Calculations on BaSrZrSnO6 in Pmmm, orthorhombic with DFT-LDA yield a volume of 13.7 Å³/atom.
With r²SCAN, we obtain for ferroelectric LiNbO3 (-1% uniaxial strain along [11-20]) a volume of 10.5 Å³/atom. In experiments on unstrained LiNbO3 (R3c), the volume is 10.62 Å³/atom (300 K, diffraction).
With rVV10, we obtain for CdCl2-type NiCl2 a volume of 20.1 Å³/atom. In the lab, NiCl2 (R-3m) shows a volume of 20.31 Å³/atom (diffraction).
With MACE-MPA-0 (machine-learned potential), we obtain for HfSnS4 in I-4, tetragonal a volume of 32.2 Å³/atom.
With Stillinger-Weber (force field), we obtain for Zn3SSeTe in Cm a volume of 23.8 Å³/atom.
Calculations on Pb3Hf2SnO9 in Cm, monoclinic with GGA-PBEsol yield a volume of 14.0 Å³/atom.
With r²SCAN+rVV10, we obtain for GeBi4Te7 in P-3m1, trigonal a volume of 33.5 Å³/atom.
Calculations on HfVO4 in Cmmm, orthorhombic with BLYP yield a volume of 11.8 Å³/atom.
With revTPSS, we obtain for δ-AuSn a volume of 22.5 Å³/atom. Experimentally, it has a volume of 22.35 Å³/atom (diffraction).
Calculations on SnSi5C6 in C2 (at 20 GPa) with r²SCAN yield a volume of 10.3 Å³/atom.
Calculations on PrCoCd4 in Pmma, orthorhombic with GGA-PBE yield a volume of 22.2 Å³/atom.
With SevenNet-l3i5 (machine-learned potential), we obtain for HfGeO4 in I4_1/a, tetragonal a volume of 10.6 Å³/atom. Experiment gives HfGeO4 (I41/a) a volume of 10.34 Å³/atom (diffraction).
With r²SCAN, we obtain for ordered Zr0.5Ti0.5O2 in I-4m2, tetragonal (+2% biaxial strain in the (001) plane) a volume of 13.1 Å³/atom.
Calculations on CsCrSe2O6 in P63mc with PBE+U yield a volume of 18.5 Å³/atom.
With GGA-PBE, we obtain for RuCoNi2 in Cc, monoclinic (+1.2% uniaxial strain along [100]) a volume of 11.8 Å³/atom.
Calculations on ordered Al0.75In0.25N in Pm-3m, cubic with PET-OMAD-S (machine-learned potential) yield a volume of 9.6 Å³/atom.